First-principles data

PBE gives Nb2Ru3N5 (R-3m, rhombohedral) a volume of 10.2 Å³/atom.
MEAM (force field) gives Ni5CoFe6 (P4/mmm, tetragonal) (+3% biaxial strain in the (001) plane) a volume of 11.8 Å³/atom.
r2SCAN+D4 predicts that tetragonal BiOCl (P4/nmm, tetragonal) (+2% uniaxial strain along [001]) has a volume of 19.0 Å³/atom. Experimentally, unstrained BiOCl (P4/nmm) has a volume of 18.49 Å³/atom (293 K, diffraction).
PBEsol predicts that AlCuNi (Pmmm, orthorhombic) has a volume of 14.1 Å³/atom.
PBE gives HgZn3Te4 (P3m1) a volume of 31.3 Å³/atom.
SevenNet-l3i5 (machine-learned potential) predicts that WHf2TaO8 (Cmm2, orthorhombic) has a volume of 12.6 Å³/atom.
r2SCAN predicts that β-tin-type InSb (I-4m2, tetragonal) (-0.8% biaxial strain in the (001) plane) has a volume of 27.2 Å³/atom. In experiments on unstrained InSb (F-43m), the volume is 34.12 Å³/atom (diffraction).
PBEsol predicts that InAgBr2 (R3m) (at 4 GPa) has a volume of 26.5 Å³/atom.